Calculated properties

At the PBEsol level, the (100) surface of KLaTiO4 [P4/nmm] (7.6 Å film) shows an electron affinity of 1.65 eV.

According to r²SCAN+rVV10, a sheet of r-BN [R3m] (4 layers) (remark: doubtful) has an electron affinity of 1.08 eV. In the lab, BN (cubic, F-43m) shows an electron affinity of -0.3 eV.

At the PBE+D3 level, the (0001) facet of corundum-type indium oxide (4.8 Å thick film) shows an electron affinity of 4.47 eV. As measured, In2O3 (Ia-3) has an electron affinity of 4.5 eV.

At the HSE06 level, the (11-20) surface of Ga2AlAs3 [P3m1] (8.0 Å film) shows an electron affinity of 3.86 eV.

At the PBE level, a sheet of ZrSn2Se5S shows an electron affinity of 5.46 eV.

At the LAK level, a 2D slab of monoclinic Sn<sub>2</sub>SSe<sub>3</sub> [P2<sub>1</sub>/m] (2-layer stack) shows an electron affinity of 5.06 eV.

According to rev-vdW-DF2, a sheet of PbBrI [R3m] (3 layers) (remark: doubtful) has an electron affinity of 4.67 eV.

According to HSE06, a 2D slab of Al<sub>4</sub>Ga<sub>2</sub>TeSe<sub>5</sub> (remark: doubtful) has an electron affinity of 3.74 eV.

According to rev-vdW-DF2, a 2D slab of monoclinic Hf<sub>3</sub>ZrSSe<sub>7</sub> [Cm] (2-layer stack) has an electron affinity of 5.31 eV.

At the PBEsol level, the (11-20) facet of rhombohedral germanium telluride (4.2 Å thick film) shows an electron affinity of 4.08 eV. Measurements on GeTe (R3m) find an electron affinity of 4.2 eV (2e+20 carriers per cm³, from Al-Al2O3-GeTe junction, tunnelling).

According to PBE+D3(BJ), a 2D slab of rhombohedral ScSbSeTe<sub>2</sub> [R3m] (1 layer thick) (remark: doubtful) has an electron affinity of 4.84 eV.

According to LDA, a neutral Hf vacancy in a sheet of HfSSe (36-atom cell) has an electron affinity of 6.29 eV.

At the RPBE level, the (11-20) facet of wurtzite aluminum arsenide [P6<sub>3</sub>mc] (8.0 Å thick film) shows an electron affinity of 3.56 eV. Experimentally, AlAs (F-43m) has an electron affinity of 3.5 eV (approximate value).

According to LDA, the (10-10) facet of 6H-zinc sulfide (10.9 Å thick film) has an electron affinity of 4.15 eV. Experiment gives ZnS (zincblende, F-43m) an electron affinity of 3.9 eV.

According to PBEsol+D3(BJ), a slab cut parallel to the (110) plane of indium antimonide (roughly 14 angstroms thick) has an electron affinity of 3.74 eV.

According to PBE+D3, a 2D slab of 2H β-gallium selenide (3-layer stack) has an electron affinity of 3.87 eV. Experimentally, GaSe (phase not stated) has an electron affinity of 3.35 eV.

At the PBE level, the (100) surface of rutile-type ZrO2 [P42/mnm] (12.3 Å film) shows an electron affinity of 3.84 eV. In experiments on ZrO2 (phase not stated), the electron affinity is 2.4 eV.

At the PBEsol level, the (001) facet of orthorhombic calcium chloride [Pnnm] (4.1 Å thick film) shows an electron affinity of 2.33 eV.

According to HSE06, the (110) surface of zinc-blende GaSb [F-43m] (6.6 Å film) has an electron affinity of 4.31 eV. Experiment gives it an electron affinity of 4.06 eV (single crystal, (110) face, photoelectric threshold minus gap).

At the PBE level, the (0001) facet of β-germanium nitride (6.2 Å thick film) shows an electron affinity of 5.20 eV.

At the LDA level, a 2D slab of orthorhombic WMoTe<sub>4</sub> [Pmma] (1 layer thick) shows an electron affinity of 4.05 eV.

At the PBE level, the (100) facet of tetragonal LiBGeO<sub>4</sub> [I-4] (4.6 Å thick film) shows an electron affinity of 3.14 eV.

According to PBE, a slab cut parallel to the (11-20) plane of CdHgS<sub>2</sub> (roughly 8 angstroms thick) has an electron affinity of 4.33 eV.

According to r2SCAN, the (100) facet of monoclinic Mg<sub>3</sub>Zn<sub>2</sub>O<sub>5</sub> [C2/m] (12.9 Å thick film) has an electron affinity of 5.01 eV.

At the PBE+D3(BJ) level, a 2D slab of rhombohedral Ga<sub>2</sub>SeS [R3m] (1 layer thick) (remark: doubtful) shows an electron affinity of 3.66 eV.

According to HSE06, the (10-10) surface of In5GaN6 [P31m] (15.6 Å film) has an electron affinity of 4.50 eV.

At the HSE06@PBE level, the (010) facet of orthorhombic hafnium silicate [Cmmm] (13.0 Å thick film) shows an electron affinity of 5.02 eV.

At the r2SCAN level, the (110) surface of zinc-blende GaP [F-43m] (3.8 Å film) shows an electron affinity of 3.69 eV. Experimentally, the (110) surface of GaP (F-43m) has an electron affinity of 3.74 eV ((110) face, photoemission ionisation energy less the band gap).

According to PBEsol+D3, a sheet of BiSbTe3 [C2/m] (1 layer) has an electron affinity of 4.25 eV.

According to PBEsol, the (11-20) facet of rhombohedral ScAlN<sub>2</sub> [R-3m] (9.1 Å thick film) has an electron affinity of 2.95 eV.

At the HSE06@PBE level, a slab cut parallel to the (010) plane of HZO (~10 Å thick, indexed on the ordered crystal's axes, outermost O replaced by S) shows an electron affinity of 3.96 eV.

According to PBE+D3(BJ), a 2D slab of monoclinic HfZrS<sub>4</sub> [P2/m] (2-layer stack) has an electron affinity of 5.32 eV.